Compound	Space group	Case	Method	Remark	Result	measured
columbium	-	(110) facet, 13.8 Å film	optB86b-vdW	-	surface energy 2.4 J/m²	Nb (Im-3m): mean surface energy = 2.1 J/m² (high temperature, near melting point)
CdZnO2	Pmc21	(010) surface, 12.1 Å film	MACE-MPA-0+D3(BJ) (machine-learned potential)	-	surface energy 1.0 J/m²	-
Al4 Ga1 In1 Se3 Te3	-	2D form	PBEsol	-	energy of mixing from In5GaTe3Se3 and Al5GaTe3Se3 as such sheets -4.924 meV/atom	-
ordered Sn0.5Ge0.25Si0.25	P3m1	-	MACE-MPA-0 (machine-learned potential)	-	elastic constant C44 15.39 GPa	-
BN	P-6m2	sheet, 5 layers	rSCAN	-	electron affinity 1.2 eV	BN (cubic, F-43m): electron affinity = -0.3 eV
ordered GaP0.5As0.5	P3m1	(11-20) facet, 7.8 Å film	LDA	-	electron affinity 4.0 eV	-
BiVC2	P3m1	-	PBE+D3(BJ)	-	formation energy 0.8 eV per atom	-
Bi2S3	R-3m	sheet, 2 layers	PBEsol	-	electron affinity 5.4 eV	-
Cd2PI	P3m1	neutral Cd vacancy (4-fold site), 36-atom cell	HSEsol	-	calculated widest gap near the Fermi level 0.645 eV; calculated gap between filled and empty levels 0.000 eV; net spin moment of the cell 2 μB; largest spin moment on one atom 0.229 μB	-
alpha-elemental gallium	-	(010) facet, 15.3 Å film	LDA	-	work function 4.7 eV	Ga (A11, Cmce): work function = 4.16 eV (photoelectric)
In3GaAs2P2	Amm2	-	PBEsol	-	density 5.126 g/cm³; mean distance to the nearest neighbour 2.495 Å; lattice constant a 4.157 Å; lattice constant b 8.293 Å; lattice constant c 11.76 Å; mean distance from P to its 4 nearest neighbours 2.516 Å	-
Al1 Li1 Si1	P4/nmm	neutral lithium antisite on the aluminum site, 24-atom cell, from the pure elements	PBEsol	doubtful	formation energy -0.1 eV	-
Hf3ZrCN	Amm2	(010) surface, 11.3 Å film	PBEsol	-	mean distance to the nearest neighbour 2.215 Å; distance between the film's outermost nuclei 10.36 Å; shortest distance between two atoms 2.173 Å	-
ordered Ba0.25Sr0.75S	Pm-3m	-	r2SCAN	-	volume 29 Å³ per atom	-
Be2 Na2 O3	P21/c	(001) facet, 4.9 Å film	r2SCAN	-	electron affinity 1.4 eV	-
potassium metatantalate	C2/m	-	PBEsol	-	volume 16 Å³ per atom	KTaO3 (Pm-3m): volume = 12.69 Å³/atom (298 K, diffraction)
Al4As3Bi	P3m1	neutral Al vacancy (site 3 of 4), 32-atom cell, from the pure elements	MACE-MPA-0 (machine-learned potential)	-	formation energy 1.5 eV	-
Ge3 La1 Rh1	I4mm	(100) facet, 4.5 Å film	MACE-MPA-0 (machine-learned potential)	-	surface energy 0.9 J/m²	-
brownmillerite-type Sr2In2O5	-	-	PBE	-	formation energy -2.1 eV per atom	-
calcium disilicide	C2/m	-	LDA	-	density of states within about 0.4 eV of the Fermi level 0.289 states/eV per atom	-
Ba1 I2 Na4 S2	P4/mmm	-	PBE	doubtful: it includes the strain energy of another functional's geometry	formation energy -1.3 eV per atom	-
C1 Mg3 Te1	Pm-3m	tellurium-site bismuth, 1 in 8	revPBE	doubtful: it includes the strain energy of another functional's geometry	substitution energy 1.6 eV	-
Y3InP4	Pm-3m	neutral P vacancy (next to 6 Y), 32-atom cell, from the pure elements	PET-OMAD-S (machine-learned potential)	-	formation energy 3.2 eV	-
paraelectric caesium dihydrogen phosphate	-	-	MS2	-	calculated widest gap near the Fermi level 5.856 eV; calculated gap between filled and empty levels 5.856 eV	-